Simulation summary

With PBEsol, we obtain for monoclinic Ni3PdGe2Si2 [No. 6] a ⟨dNN⟩ (Pd site, 10-fold coordination) of 2.604 Å. Calculations on FeCoNi [P3m1] (+1.5% uniaxial strain along [0001]) with r2SCAN yield a magnetization M of 1.75 μB/atom. As measured, unstrained Fe0.333Co0.333Ni0.333 (alloy, Fm-3m) has a saturation moment per atom of 1.702 μB (5 K, SQUID magnetometry). With Tersoff (force field), we obtain for gallium mononitride ([0001], [11-20] shear strain component = +1.8%) an energy difference ΔE with respect to the unstrained lattice of 0.946 meV per atom and a shear stress of 1.504 GPa. Calculations on orthorhombic AlPtRhFe [No. 47] (external pressure of 3 GPa) with PBEsol yield a first-shell Rh bond distance (max.) of 2.813 Å and a relative volume change of -1.350 %.